First-principles data

We ran rev-vdW-DF2 on kappa-Fe₃AlC [No. 221] and found that its magnetization M is 0.6 μB per atom.
We ran DFT-PBE on CuMnSb [I-4m2] (+2% uniaxial strain along [110], other dimensions held) and found that its magnetization M is 0.0 μB per atom.
We ran DFT-PBE on Pt₂Fe₃ [No. 12] (on the lattice of Mn2Fe3) and found that its magnetization M is 1.3 μB per atom.
When Co₃NiPt₄ [No. 229] is calculated with LDA (VWN), the magnetization M is 1.0 μB per atom.
In the lab, unstrained LaCrGe3 (hexagonal, P63/mmc) shows a saturation moment per atom of 0.25 μB. When LaCrGe₃ [No. 194] (+1.5% biaxial strain in the (10-10) plane) is calculated with DFT-PBEsol, the magnetization M is 0.3 μB per atom.
When MnFe5Co [Cm] (+1.5% biaxial strain in the (100) plane, other dimensions held) is calculated with DFT-PBE, the magnetization M is 2.2 μB per atom.
In experiments on SrCoO3 (Pm-3m), the saturation moment per atom is 0.5 μB (cubic perovskite). We ran LDA+U on cubic perovskite SrCoO₃ [No. 221] and found that its magnetization M is 0.6 μB per atom.
When CoAl [No. 166] (+2% biaxial strain in the (0001) plane, other dimensions held) is calculated with DFT-PBEsol, the magnetization M is 0.3 μB per atom.
We ran DFT-r2SCAN on SrZnVF7 [C2] and found that its magnetization M is 0.2 μB per atom.
We ran DFT-r2SCAN on Pb₂MnWO₆ [No. 166] and found that its magnetization M is 0.0 μB per atom.
When CrFe₃O₆ [No. 146] (+2% biaxial strain in the (0001) plane) is calculated with DFT-PBEsol, the magnetization M is 0.2 μB per atom.
When TaV2MoO6 [R3] is calculated with DFT-r2SCAN, the magnetization M is 0.3 μB per atom.
We ran revTPSS on Pb₂CoZnO₄ [No. 123] and found that its magnetization M is 0.2 μB per atom.
We ran optB86b-vdW on Na₄MnSiF₁₂ [No. 166] and found that its magnetization M is 0.2 μB per atom.
When Sr₂Mn₂O₅ [No. 123] (spins alternating (100) planes) is calculated with DFT-PBE, the magnetization M is 0.0 μB per atom.
When MnAuNiIn [No. 216] (+3.38% shear strain between [110] and [001]) is calculated with vdW-DF, the magnetization M is 1.0 μB per atom.
We ran DFT-PBE on filled skutterudite LaFe₄Sb₁₂ (+2.25% biaxial strain in the (111) plane, other dimensions held) and found that its magnetization M is 0.1 μB per atom.
We ran DFT-PBEsol on MnFeNi₂P₂ [No. 31] (+2% biaxial strain in the (001) plane, other dimensions held) and found that its magnetization M is 0.5 μB per atom.
When WVS₂Te₂ [No. 156] (+1.5% biaxial strain in the (0001) plane) is calculated with DFT (LDA), the magnetization M is 0.1 μB per atom.
When KFeHf₂O₆ [No. 38] is calculated with mBJ, the magnetization M is 0.5 μB per atom.
When Mn₂HgSn [No. 47] (+3% biaxial strain in the (100) plane) is calculated with DFT (LDA), the magnetization M is 0.0 μB per atom.
We ran WC on VNbO₄ [No. 65] and found that its magnetization M is 0.3 μB per atom.
We ran PBE+U on Au₂VO₃ [No. 15] and found that its magnetization M is 0.1 μB per atom.
We ran PBE+U on Li₃Fe₃TiO₈ [No. 166] and found that its magnetization M is 0.3 μB per atom.